compound & symmetry & case & theory & remark & result & experiment \\
\hline
ordered CdSe$_{0.5}$S$_{0.25}$Te$_{0.25}$ & Pmm2 & - & DFT-PBE & - & calculated VBM–CBM gap 0.33 eV & - \\
MnZn & Pm$\bar{3}$m & - & DFT (r2SCAN) & doubtful & mean atomic volume 14.4 Å³ per atom & volume 14.47 Å³/atom (diffraction) \\
As$_2$Se$_3$ & - & free-standing 2D crystal & DFT (r2SCAN) & - & ionisation energy 5.37 eV & - \\
ordered InP$_{0.5}$As$_{0.5}$ & Cm & - & PET-OMat-S (machine-learned potential) & - & mean atomic volume 28.0 Å³ per atom & - \\